{"compound": "MoNbTi2Se8", "space_group": "#8", "method": "rVV10", "formation energy [eV atom⁻¹]": -0.8}
{"compound": "ScCdMgN", "space_group": "#10", "method": "AM05", "DOS near E_F (about ±0.4 eV) [states/eV per atom]": 0.747}
{"compound": "Au3ZnMn2", "space_group": "#65", "method": "DFT-r2SCAN", "remark": "doubtful: it includes the strain energy of another functional's geometry", "formation energy [eV atom⁻¹]": -0.3}
{"compound": "Ir5Ni7", "space_group": "P3m1", "method": "PBEsol+DMFT", "theoretical electronic band gap [eV]": 0.0}
{"compound": "NbC", "space_group": "P-6m2", "method": "DFT-HSE06", "formation energy [eV atom⁻¹]": -0.2, "expt.": "NbC (NaCl type, Fm-3m): formation enthalpy -33.6 kcal/mol (298 K)"}
{"compound": "lanthanum stannate pyrochlore", "method": "revTPSS", "m_e* [m_e]": 0.33}
{"compound": "NbCrSr2O6", "space_group": "#225", "system": "ferromagnetic configuration", "method": "DFT-PBEsol", "highest spin moment of any atom [Bohr magnetons]": 2.592}
{"compound": "Ta3Nb4C2N5", "space_group": "R3m", "system": "at 8 GPa", "method": "DFT-r2SCAN", "DOS near E_F (about ±0.4 eV) [states/eV per atom]": 0.359}
{"compound": "ScAlCl6", "system": "sheet, +0.75% biaxial strain in its plane", "method": "DFT-PBEsol", "remark": "doubtful", "direction-averaged hole mass m_h (harmonic mean) [m_e]": 0.992}
{"compound": "RuPdGe2Si2", "space_group": "R-3m", "system": "on the lattice of RuNiGe2Si2", "method": "DFT-HSE06", "theoretical electronic band gap [eV]": 0.0}
{"compound": "CuTl2Cl2Br2", "space_group": "#139", "system": "under biaxial strain of +2% in the (110) plane", "method": "OFR2", "DOS near E_F (about ±0.2 eV) [states/eV per atom]": 0.499}
{"compound": "NbGaBa2O6", "space_group": "#123", "system": "uniaxial [100] strain of -2.4%, laterally clamped", "method": "MACE-MPA-0 (machine-learned potential)", "remark": "without LO-TO splitting", "highest optical phonon frequency at Γ [cm⁻¹]": 656}
{"compound": "YOH", "space_group": "#216", "system": "cell parameters taken from LaOH", "method": "HSEsol", "m_e* [m_e]": 0.63}
{"compound": "NbTaCd4O9", "space_group": "#158", "method": "DFT-r2SCAN", "mean atomic volume [Å³ per atom]": 13}
{"compound": "Zn2Cd3S5", "space_group": "#119", "method": "DFT-PBEsol", "strong optical absorption onset E_onset at 10 μm⁻¹ [eV]": 2.874, "optical reflectivity at a wavelength of 589 nm [%]": 21.53, "refractive index at 589 nm": 2.707, "extinction coefficient k at 589 nm": 0.238, "refractive index at 193 nm": 2.039, "extinction coefficient k at 193 nm": 1.928}
{"compound": "baddeleyite-type scandium oxyfluoride", "system": "under biaxial strain of +2% in the (001) plane", "method": "DFT-r2SCAN", "first-shell F bond distance (max.) [Å]": 2.270, "strain component in the direction normal to (001) [%]": -1.315}
{"compound": "PtCa2", "space_group": "#225", "method": "SevenNet-l3i5 (machine-learned potential)", "formation energy [eV atom⁻¹]": -0.8}
{"compound": "niobium disilicide (NbSi2)", "space_group": "#191", "method": "r2SCAN+rVV10", "mean atomic volume [Å³ per atom]": 14, "expt.": "NbSi2 (P6222): volume 14.60 Å³/atom (diffraction)"}
{"compound": "Co6FeMn", "space_group": "#47", "method": "DFT-PBEsol", "remark": "doubtful", "DOS near E_F (about ±0.4 eV) [states/eV per atom]": 1.432, "spin polarisation of the electronic states near the Fermi level [%]": -22.87, "highest spin moment of any atom [Bohr magnetons]": 1.934, "energy relative to the ordered Cmmm structure [meV atom⁻¹]": -0.355}
{"compound": "TiTaHfCo6Si6", "space_group": "#42", "method": "DFT-PBEsol", "mean atomic volume [Å³ per atom]": 13}
{"compound": "NiPt3", "space_group": "#123", "system": "+1.6% [001] uniaxial strain", "method": "vdW-DF-C09", "theoretical electronic band gap [eV]": 0.0}
{"compound": "W3Se3S2Te", "space_group": "Cm", "system": "+4.5% shear strain between [100] and [010]", "method": "rev-vdW-DF2", "direction-averaged hole mass m_h (harmonic mean) [m_e]": 0.873, "median optical excitation energy [eV]": 3.838, "energy difference ΔE with respect to the unstrained lattice [meV atom⁻¹]": 9.983, "σ_shear [GPa]": 3.452}
{"compound": "Hg3Mg2S4Se", "space_group": "#119", "method": "DFT-r2SCAN", "Voigt–Reuss–Hill shear modulus [GPa]": 16.51, "VRH Young's modulus [GPa]": 44.94, "elastic stiffness constant C11 [GPa]": 82.26, "elastic stiffness constant C12 [GPa]": 31.46, "elastic stiffness constant C13 [GPa]": 48.13}
{"compound": "Ni4Ta3", "space_group": "#139", "method": "EAM (force field)", "remark": "doubtful: it relaxed to a cell whose proportions differ from the given one's by over 8%", "lowest optical phonon frequency at Γ (imaginary shown as negative) [cm⁻¹]": 57.75}